According to vdW-DF-C09, L12 Ni₃Fe (Pm-3m, cubic) has a density of states within about 0.2 eV of the Fermi level of 0.745 states/eV per atom, a mean Fermi velocity of 2.965 10⁵ m/s, a spin polarisation near the Fermi level of -57.63 %, a shear modulus (Hill average) of 100.3 GPa, a Young's modulus (Hill average) of 261.5 GPa and an elastic constant C11 of 302.0 GPa. Measurements on it find a C11 of 250.8 GPa (rectangular parallelepiped resonance).
At the DFT (PBEsol) level, Sc3BSn (Pm-3m) (+1% uniaxial strain along [111]) shows a lowest optical phonon at the zone centre (negative if imaginary) of 122.5 cm⁻¹.
According to DFT (PBEsol), RhNiAl2 (P4/mmm) has a formation energy of -0.85 eV per atom.
At the DFT (r2SCAN) level, Hg₃Bi (Fm-3m, cubic) shows a mean Fermi velocity of 8.842 10⁵ m/s.
At the PET-OMAD-S (machine-learned potential) level, CdSnSbCl (Amm2, orthorhombic) (remark: without LO-TO splitting) shows a highest zone-center phonon of 147 cm⁻¹.
At the DFT (PBEsol) level, La2PtAuAl6 (Cm) shows a lattice constant a of 11.61 Å, a lattice constant b of 4.341 Å, a lattice constant c of 8.693 Å, a density of 6.796 g/cm³, a mean distance to the nearest neighbour of 2.627 Å and a β of the conventional cell of 112.0 °.
According to SevenNet-l3i5 (machine-learned potential), Ta₂NbVO₁₀ (Pm, monoclinic) has a volume of 13.9 Å³ per atom.
According to SevenNet-l3i5 (machine-learned potential), rock-salt YS (Fm-3m, cubic) has a volume of 21.3 Å³ per atom. Experiment gives it a volume of 20.65 Å³/atom (diffraction).